At the PET-OMat-S (machine-learned potential) level, Cl2Sr2Te [P-3m1, no. 164] shows a V/N of 33 Å³/atom. According to HSE06, ZrAl2 [P6/mmm] has a V/N of 18 Å³/atom. According to PBEsol, CrRh4 [I4/m, no. 87] (uniaxial strain ∥ [100]: -1%) has a V/N of 13 Å³/atom. At the MACE-MPA-0 (machine-learned potential) level, AgNbNi [P6_3/mmc, no. 194] shows a V/N of 15 Å³/atom. At the HSE06 level, MgHgO2 [R-3m] shows a V/N of 13 Å³/atom. At the r²SCAN+D3(BJ)+SOC level, famatinite Cu3S4Sb shows a V/N of 19 Å³/atom. Experiment gives Cu3S4Sb (I-42m) a volume of 19.49 Å³/atom (diffraction). According to HSE06, PdY [Cmcm, no. 63] has a V/N of 22 Å³/atom. According to HSE12, CGeSi [Imm2, no. 44] (uniaxial strain ∥ [100]: -3%) has a V/N of 14 Å³/atom. At the PET-MAD-S 1.6 (machine-learned potential) level, AlKS2 [I-4m2, no. 119] shows a V/N of 23 Å³/atom. At the PET-OMAD-S (machine-learned potential) level, Ag2LaZn [R-3m, no. 166] shows a V/N of 22 Å³/atom. At the PBEsol level, ordered Mg0.5Zn0.5S [Pna2_1, no. 33] (+1% (001) biaxial strain) shows a V/N of 21 Å³/atom. At the HSE12s level, ordered YGa1.5Al1.5 [Pmmm, no. 47] shows a V/N of 19 Å³/atom. According to r2SCAN, W3Ga [Pm-3n] has a V/N of 15 Å³/atom. At the N12 level, CInTi2Y [P4/mmm, no. 123] shows a V/N of 17 Å³/atom. According to PBEsol, ordered Zn2PI0.5Br0.5 [I-4, no. 82] has a V/N of 24 Å³/atom. According to HSE06, Cu2GeS3 [Imm2, no. 44] (uniaxial strain ∥ [010]: -1.5%) has a V/N of 19 Å³/atom.